Compound  Symmetry  Case  measured  Method  Result
rhombohedral perovskite NbKO<sub>3</sub>  -  biaxially strained by +1% in the (10-10) plane  unstrained NbKO3 (P4mm): volume = 12.98 Å³/atom (diffraction)  DFT-LDA  V/N 12.5 Å³/atom
BiSbV<sub>2</sub>O<sub>8</sub>  P2  -  -  hybrid DFT (HSE06)  calculated E<sub>gap</sub> 3.65 eV
B<sub>3</sub>N<sub>2</sub>As  P3m1  -  -  HISS  electronic density of states near the Fermi level (within about 0.2 eV) 0.032 states/eV per atom
SnInCu<sub>2</sub>Pd<sub>2</sub>  I4mm  -  -  HISS  electronic density of states near the Fermi level (within about 0.2 eV) 0.274 states/eV per atom